{"formula": "WMo3N4", "sg": "P-3m1", "case": "-2.25% uniaxial strain along [0001]", "xc": "rSCAN", "density of states within about 0.2 eV of the Fermi level [states/eV per atom]": 0.356}
{"formula": "tetragonal Ba2ZrTaO6", "sg": "No. 123", "xc": "LAK", "density of states within about 0.2 eV of the Fermi level [states/eV per atom]": 0.204}
{"formula": "cubic Mg3GaAs", "sg": "No. 221", "xc": "RPBE+SOC", "density of states within about 0.2 eV of the Fermi level [states/eV per atom]": 0.567}
{"formula": "trigonal Ge2SiC", "sg": "No. 156", "xc": "DFT-LDA", "remark": "doubtful", "density of states within about 0.2 eV of the Fermi level [states/eV per atom]": 0.169}
{"formula": "Zr5Al2C3", "sg": "R-3m", "case": "-1% biaxial strain in the (0001) plane", "xc": "GGA-PBEsol", "density of states within about 0.2 eV of the Fermi level [states/eV per atom]": 0.294, "energy relative to the unstrained cell [meV/atom]": 3.435, "mean in-plane stress, positive in tension [GPa]": -3.450}
{"formula": "inverse perovskite Ti3InC", "xc": "GGA-PBEsol", "density of states within about 0.2 eV of the Fermi level [states/eV per atom]": 0.675, "Drude plasma energy (mean over directions) [eV]": 2.828, "resistivity times mean free path, ρλ (mean over directions) [10⁻¹⁶ Ω m²]": 16.09}
{"formula": "VTe2", "case": "atomically thin sheet, at the lattice parameters of TaTe2", "xc": "DFT-LDA", "remark": "doubtful", "density of states within about 0.2 eV of the Fermi level [states/eV per atom]": 0.649, "spin polarisation near the Fermi level [%]": 3.87}
{"formula": "RhAl3", "sg": "P4/mmm", "xc": "r²SCAN", "density of states within about 0.2 eV of the Fermi level [states/eV per atom]": 0.373, "mean Fermi velocity [10⁵ m/s]": 7.495}
{"formula": "TaVN2", "sg": "P-6m2", "case": "-1% biaxial strain in the (0001) plane", "xc": "GGA-PBEsol", "density of states within about 0.2 eV of the Fermi level [states/eV per atom]": 0.081, "energy relative to the unstrained cell [meV/atom]": 5.010, "mean in-plane stress, positive in tension [GPa]": -8.251}
{"formula": "Nb3WS4Se4", "case": "sheet", "xc": "r²SCAN", "density of states within about 0.2 eV of the Fermi level [states/eV per atom]": 0.540}
{"formula": "orthorhombic TiWO5", "sg": "No. 38", "case": "-2.4% biaxial strain parallel to (001)", "xc": "GGA-PBEsol", "density of states within about 0.2 eV of the Fermi level [states/eV per atom]": 0.090, "mean in-plane stress, positive in tension [GPa]": -12.46}
{"formula": "NbW2C2N", "sg": "P3m1", "xc": "DFT-LDA", "density of states within about 0.2 eV of the Fermi level [states/eV per atom]": 0.216}
{"formula": "monoclinic Li4CuMnO4", "sg": "No. 10", "xc": "revPBE", "density of states within about 0.2 eV of the Fermi level [states/eV per atom]": 0.460, "spin polarisation near the Fermi level [%]": -31.35, "largest spin moment on one atom [μB]": 3.080}
{"formula": "tetragonal MoTaW2", "sg": "No. 123", "xc": "GGA-PBE", "density of states within about 0.2 eV of the Fermi level [states/eV per atom]": 0.378, "mean Fermi velocity [10⁵ m/s]": 7.873}
{"formula": "cubic ZrNi4Zn", "sg": "No. 216", "case": "+0.8% axial strain in the [001] direction", "xc": "DFT-LDA", "density of states within about 0.2 eV of the Fermi level [states/eV per atom]": 0.582, "energy relative to the unstrained cell [meV/atom]": 0.492, "uniaxial stress, positive in tension [GPa]": 1.472}
{"formula": "ZrWC", "sg": "P3m1", "case": "-2.25% biaxial strain in the (11-20) plane, other dimensions held", "xc": "MS2", "density of states within about 0.2 eV of the Fermi level [states/eV per atom]": 0.481, "mean Fermi velocity [10⁵ m/s]": 2.286}
{"formula": "L10 CoPt", "sg": "P4/mmm", "xc": "GGA-PBEsol", "density of states within about 0.2 eV of the Fermi level [states/eV per atom]": 1.106, "mean Fermi velocity [10⁵ m/s]": 3.952, "spin polarisation near the Fermi level [%]": -61.50, "largest spin moment on one atom [μB]": 1.827, "experiment": "ordered moment 1.7 μB (for Co, on a powder)"}
{"formula": "TaNbCN", "sg": "P4/mmm", "case": "-1.2% biaxial strain in the (001) plane", "xc": "DFT-LDA", "density of states within about 0.2 eV of the Fermi level [states/eV per atom]": 0.381, "mean Fermi velocity [10⁵ m/s]": 8.695}
{"formula": "hexagonal LiHg3", "sg": "No. 194", "xc": "GGA-PBEsol", "density of states within about 0.2 eV of the Fermi level [states/eV per atom]": 0.309}
{"formula": "orthorhombic Ta2SiGe", "sg": "No. 47", "xc": "WC", "density of states within about 0.2 eV of the Fermi level [states/eV per atom]": 0.434, "mean Fermi velocity [10⁵ m/s]": 7.677}
{"formula": "tetragonal MoNbN2", "sg": "No. 141", "xc": "GGA-PBEsol", "density of states within about 0.2 eV of the Fermi level [states/eV per atom]": 0.593}
{"formula": "LaNiGa2", "sg": "Cmmm", "case": "at 12 GPa", "xc": "r²SCAN", "density of states within about 0.2 eV of the Fermi level [states/eV per atom]": 0.629}
{"formula": "η-Cu2In", "case": "external pressure of 6 GPa", "xc": "DFT-LDA", "density of states within about 0.2 eV of the Fermi level [states/eV per atom]": 0.182}
{"formula": "tetragonal BaCaRu2O6", "sg": "No. 123", "case": "at the lattice parameters of BaCaZr2O6", "xc": "GGA-PBE", "density of states within about 0.2 eV of the Fermi level [states/eV per atom]": 0.356, "spin polarisation near the Fermi level [%]": -26.77, "largest spin moment on one atom [μB]": 1.690}
{"formula": "B2 NiZn", "xc": "RPBE", "density of states within about 0.2 eV of the Fermi level [states/eV per atom]": 0.611, "mean Fermi velocity [10⁵ m/s]": 4.626}
{"formula": "orthorhombic TiSi", "sg": "No. 65", "xc": "rSCAN", "density of states within about 0.2 eV of the Fermi level [states/eV per atom]": 0.542}
{"formula": "tetragonal KCuVN2", "sg": "No. 115", "case": "(001)-plane biaxial strain: -1.5%, cell clamped out of plane", "xc": "r²SCAN", "density of states within about 0.2 eV of the Fermi level [states/eV per atom]": 0.244}
{"formula": "cubic Fe3Al", "sg": "No. 225", "xc": "GGA-PBE", "density of states within about 0.2 eV of the Fermi level [states/eV per atom]": 0.902, "mean Fermi velocity [10⁵ m/s]": 2.546, "spin polarisation near the Fermi level [%]": -48.11, "elastic constant C12 [GPa]": 159.8, "elastic constant C44 [GPa]": 142.3, "largest spin moment on one atom [μB]": 2.393, "experiment": "C12 131 GPa (298 K), C44 131.7 GPa (DO3), ordered moment 1.46 μB (D03, for Fe, Fe1 site)"}
{"formula": "orthorhombic LiInOTe", "sg": "No. 25", "xc": "r²SCAN", "remark": "doubtful: it relaxed to a cell whose proportions differ from the given one's by over 8%", "density of states within about 0.2 eV of the Fermi level [states/eV per atom]": 0.184, "mean Fermi velocity [10⁵ m/s]": 3.988}
{"formula": "AlB2-type YB2", "sg": "No. 191", "case": "-1% axial strain in the [11-20] direction", "xc": "GGA-PBEsol", "density of states within about 0.2 eV of the Fermi level [states/eV per atom]": 0.332, "mean Fermi velocity [10⁵ m/s]": 6.067, "energy relative to the unstrained cell [meV/atom]": 1.452, "uniaxial stress, positive in tension [GPa]": -3.724}
{"formula": "cubic TaAl2", "sg": "No. 225", "xc": "r²SCAN", "density of states within about 0.2 eV of the Fermi level [states/eV per atom]": 0.951, "mean Fermi velocity [10⁵ m/s]": 3.801}
{"formula": "hexagonal Hf3Cu4As2", "sg": "No. 189", "xc": "PW91+SOC", "density of states within about 0.2 eV of the Fermi level [states/eV per atom]": 0.409}